Calculated properties

InAlP2 (R3m), +2% equibiaxial strain in (0001)
functional: PBE
calculated band gap: 1.1 eV
experimental value: In0.5Al0.5P (zincblende random alloy, F-43m): smallest direct gap = 2.6 eV (film, low-temperature optical absorption)

SnZnO2 (R-3m)
functional: PBE
remark: doubtful: the gap is so narrow that the bands may be crossed or inverted
calculated band gap: 0.0 eV

CuPt-ordered InGaAs2 (R3m), -0.5% biaxial strain in the (0001) plane
functional: HSE06
calculated band gap: 0.2 eV
experimental value: Ga0.5In0.5As (alloy, F-43m): band gap = 0.72 eV (polycrystal, 300 K, direct, n = 5e16 to 2.5e18 cm-3, photoconductivity)

Ge2SiP3, sheet, +1.5% biaxial strain in its plane
functional: GLLB-SC
calculated band gap: 2.7 eV